- tetragonal palladium oxide(101) slab [P42/mmc]: r2SCAN work function 5.22 eV
- Sr2Si5N8 [Pmn21]: diffusion Monte Carlo on cohesion (with LDA's fixed nodes) cohesive energy by diffusion Monte Carlo 5.71 eV per atom
- mercury beryllium sulfide (HgBeS2) [I-42d]: HSE06 computed band gap 2.49 eV
- Sr-Ni-Cu compound Sr2NiCu [P63/mmc]: r2SCAN+rVV10 shear modulus 11 GPa, Young's modulus 29 GPa
- potassium magnesium hydride (K2MgH4) [I4/mmm]: the RPA on a reaction (on r2SCAN's orbitals) mean energy to give off all its H2 by the RPA 1.25 eV per molecule
- copper tantalum oxide (CuTaO3) [R-3c]: r2SCAN+U volume 11.1 Å³ per atom
- lithium protactinium sulfide (Li3PaS4) [P2/c], (010) slab: r2SCAN surface energy 0.41 J/m²
- SrLaMgRuO6 [Pc]: HSE06 computed least direct gap 2.74 eV
- ordered BeSiAs1.5P0.5 [C2]: r2SCAN bulk modulus 88 GPa
- scheelite-type yttrium orthovanadate: r2SCAN bulk modulus 155 GPa [experiment: bulk modulus = 138 GPa (powder, high-pressure XRD)]
- scandium platinum boride (Sc2Pt6B) [R-3m]: the RPA on formation and cohesion (on r2SCAN's orbitals) cohesive energy by the RPA 6.19 eV per atom, formation energy by the RPA -0.97 eV per atom
- magnesium chromium vanadium oxide (MgCrVO4) [Imma]: r2SCAN+U volume 10.5 Å³ per atom
- YFe2Si2 [I4/mmm]: PBEsol shear modulus 88 GPa, Young's modulus 221 GPa
- MnCoAs [Pnma], (210) surface: r2SCAN surface energy 1.14 J/m²
- lanthanum iron oxide (La3FeO6) [Cmc21]: r2SCAN volume 15.8 Å³ per atom
- YCuSeS(0001) slab [P3m1]: r2SCAN (remark: may be polar) surface energy 0.47 J/m²